We ran DFT-LDA on a sheet of SrBiS2F and found that its hole effective mass mh* harmonically averaged over directions is 0.089 m0. When La2Mn3AuSi4 [P-4m2] is calculated with GGA-PBE, the calculated VBM–CBM gap is 0.0 eV. We ran GGA-PBEsol on Al2NP [P3m1] (+2% isotropic strain within the (0001) plane) and found that its energy difference ΔE with respect to the unstrained lattice is 7.408 meV per atom and its average in-plane stress (σxx + σyy)/2 (tensile > 0) is 4.069 GPa. We ran GGA-PBE on Zr2CrB2 [P4/mbm] (no spin) and found that its density of electronic states g(E) within roughly 0.2 eV on either side of the Fermi level is 0.720 states/eV per atom and its E − E(FM start) is 13.47 meV per Cr atom. When lanthanum aluminate (LaAlO3) [Imma] is calculated with MACE-MPA-0 (machine-learned potential), the energy relative to the Pm-3m phase is -6.93 meV per atom. When NbMo3 [Cmmm] (ε_[010] = +2%, uniaxial) is calculated with r²SCAN, the unit cell dimension a is 3.175 angstrom, the b-axis length is 4.604 angstrom, the c is 8.923 angstrom, the ρ is 9.695 g/cm^3, the average nearest-neighbour interatomic distance is 2.714 angstrom and the shortest Nb nearest-neighbour distance is 2.785 angstrom. We ran GGA-PBEsol on TiTa [Pmm2] and found that its V/N is 17 Å³/atom. When NbWHf2Ge8 [Pmmm] is calculated with GGA-PBEsol, the ΔEf is -0.3 eV per atom. As measured, InSb (F-43m) has a highest zone-centre phonon of 184.8 cm⁻¹. We ran PW91 on indium antimonide-I (remark: without LO-TO splitting) and found that its top zone-centre optical mode is 165 cm⁻¹. When Sn2Pb3Si3 [P3m1] is calculated with optB86b-vdW, the calculated VBM–CBM gap is 0.0 eV. We ran PET-OMat-S (machine-learned potential) on ZrGe3O8 [C222] (-2% isotropic strain within the (100) plane) and found that its energy difference ΔE with respect to the unstrained lattice is 6.852 meV per atom and its average in-plane stress (σxx + σyy)/2 (tensile > 0) is -4.713 GPa. We ran GW (G0W0 from PBE) on double perovskite barium zinc tungstate and found that its calculated VBM–CBM gap is 4.4 eV. When WSiC2 [P6_3mc] is calculated with GGA-PBE, the V/N is 12 Å³/atom. We ran GGA-PBEsol on PdMnSbBi [P3m1] (-0.75% isotropic strain within the (0001) plane) and found that its density of electronic states g(E) within roughly 0.4 eV on either side of the Fermi level is 0.622 states/eV per atom, its max. atomic spin moment ms is 3.320 μB, its energy difference ΔE with respect to the unstrained lattice is 0.591 meV per atom and its average in-plane stress (σxx + σyy)/2 (tensile > 0) is -0.599 GPa. In the lab, unstrained Be2C (Fm-3m) shows a refractive index of 2.635. We ran GGA-PBEsol on Be2C [Fm-3m] (+3% uniaxial strain along [110]) and found that its lowest optical phonon frequency at Γ (imaginary shown as negative) is 558.7 cm⁻¹, its mean clamped-ion dielectric constant is 7.095 and its polarization-averaged long-wavelength refractive index is 2.664. When Sb (R-3m) is measured, the volume is 29.96 Å³/atom (4 K, diffraction). When rhombohedral antimony is calculated with GGA-PBE, the V/N is 32 Å³/atom. We ran PBE+D3(BJ) on cubic palladium disulfide and found that its density of electronic states g(E) within roughly 0.4 eV on either side of the Fermi level is 0.563 states/eV per atom and its energy relative to the Pbca phase is 15.65 meV per atom. When CSi3 [P3m1] (ε_[0001] = +1%, uniaxial) is calculated with TPSS, the density of electronic states g(E) within roughly 0.2 eV on either side of the Fermi level is 0.229 states/eV per atom, the mean Fermi velocity ⟨vF⟩ is 5.374 10⁵ m/s, the energy difference ΔE with respect to the unstrained lattice is 1.255 meV per atom and the uniaxial stress (+ tensile, − compressive) is 2.708 GPa. We ran DFT-LDA on HAsTe3 [R-3] (P = 1 GPa) and found that its calculated VBM–CBM gap is 0.0 eV. We ran GGA-PBEsol on NiAg2Cu4 [I4mm] and found that its ΔEf is 0.1 eV per atom. In experiments on unstrained KCl (Fm-3m), the band gap is 8.4 eV (direct). When B1 potassium chloride ((001) biaxial strain, ε∥ = -3.6%, ε⊥ = 0) is calculated with GW (G0W0 from PBE), the calculated VBM–CBM gap is 8.1 eV. We ran r²SCAN on Zr2NTe [Pmm2] (-1.5% isotropic strain within the (100) plane) and found that its density of electronic states g(E) within roughly 0.2 eV on either side of the Fermi level is 0.528 states/eV per atom. We ran GFN1-xTB (tight binding) on HfSi2N4 [Pm] (ε_[010] = -3%, uniaxial) and found that its energy difference ΔE with respect to the unstrained lattice is 9.557 meV per atom and its uniaxial stress (+ tensile, − compressive) is -8.332 GPa. When AlGa2N3 [Fmm2] is calculated with rVV10 (remark: doubtful: it relaxed to a cell whose proportions differ from the given one's by over 8%), the hole effective mass mh* harmonically averaged over directions is 1.156 m0.